Calculated properties

* rock salt barium sulfide: LDA+SOC theoretical lowest direct band-gap energy E_dir 2.061 eV [experimental value: smallest direct gap 3.94 eV (NaCl structure, 2 K, at X)]
* 2H-SnS2 (P-3m1), at 6 GPa: GW (G₀W₀@PBEsol) theoretical lowest direct band-gap energy E_dir 2.168 eV [experimental value: SnS2 (P-3m1) at ambient pressure: smallest direct gap 2.88 eV (optical measurement)]
* lithium indium oxide (I4_1/amd, no. 141), +2% equibiaxial strain in (001), other strain components zero: PBE theoretical lowest direct band-gap energy E_dir 2.429 eV
* AlBP2 (P-4m2, no. 115): PBE0@PBE theoretical lowest direct band-gap energy E_dir 2.096 eV
* zinc selenide, cell parameters taken from ZnS: HSE06@PBE theoretical lowest direct band-gap energy E_dir 3.176 eV [experimental value: unstrained ZnSe (wurtzite, P63mc): band gap 2.79 eV (300 K, direct, light polarized normal to c, photoconductivity)]
* KTaO3 (Pm-3m), at 20 GPa: LDA theoretical lowest direct band-gap energy E_dir 2.808 eV [experimental value: KTaO3 (Pm-3m) at ambient pressure: smallest direct gap 4.15 eV (295 K, spectroscopic ellipsometry)]
* CdMg2N2 (P-3m1, no. 164): B3LYP theoretical lowest direct band-gap energy E_dir 2.333 eV
* zinc blende beryllium selenide (F-43m, no. 216), at 12 gigapascals: LDA theoretical lowest direct band-gap energy E_dir 4.873 eV [experimental value: BeSe (zincblende, F-43m) at ambient pressure: smallest direct gap 5.5 eV (direct gap at zone centre)]
* NaNCO (R3m, no. 160), +2% equibiaxial strain in (0001), other strain components zero: optB88-vdW theoretical lowest direct band-gap energy E_dir 4.559 eV
* SrMg2N2 (P-3m1): HSE06@PBE theoretical lowest direct band-gap energy E_dir 2.965 eV
* 2H-copper indium oxide, at 8 gigapascals: GW (G₀W₀@PBE) theoretical lowest direct band-gap energy E_dir 2.155 eV
* Al2PSb (P-4m2), -0.75% uniaxial strain along [001]: WC theoretical lowest direct band-gap energy E_dir 0.542 eV
* orthorhombic iron diselenide, (100) biaxial strain, ε = -1.2%: HSE06 theoretical lowest direct band-gap energy E_dir 2.045 eV
* cubic antiperovskite Ca3NBi, cell parameters taken from Ca3NSb: vdW-DF-cx theoretical lowest direct band-gap energy E_dir 0.325 eV
* cubic rubidium sulfide: PBE0@PBE theoretical lowest direct band-gap energy E_dir 4.191 eV
* LiYS2 (R-3m, no. 166): GW (G₀W₀@PBE) theoretical lowest direct band-gap energy E_dir 4.233 eV
* CaF2 (Fm-3m), at 4 GPa: HSE06@PBE theoretical lowest direct band-gap energy E_dir 10.08 eV [experimental value: CaF2 (Fm-3m) at ambient pressure: smallest direct gap 12.1 eV (far-UV reflectance)]
* InAl2P2As (I-4m2, no. 119): HSE06@PBE theoretical lowest direct band-gap energy E_dir 2.496 eV
* LiF (Fm-3m), at 5 GPa: GW (G₀W₀@PBE) theoretical lowest direct band-gap energy E_dir 14.21 eV [experimental value: LiF (Fm-3m) at ambient pressure: band gap 13.7 eV (single crystal, direct)]
* rutile SnO2 (P42/mnm), -2.4% biaxial strain in the (001) plane: HSE06@PBE theoretical lowest direct band-gap energy E_dir 2.947 eV [experimental value: unstrained SnO2 (rutile, P42/mnm): band gap 3.5 eV]
* alpha-germanium telluride (R3m, no. 160): HSE06@PBE theoretical lowest direct band-gap energy E_dir 0.780 eV
* rhombohedral sodium azide: GW (G₀W₀@PBE) theoretical lowest direct band-gap energy E_dir 7.753 eV
* zircon-type yttrium orthovanadate: mBJ theoretical lowest direct band-gap energy E_dir 3.746 eV [experimental value: band gap 3.8 eV]
* NiSi3P4 (I-42m, no. 121): HSE06 theoretical lowest direct band-gap energy E_dir 1.029 eV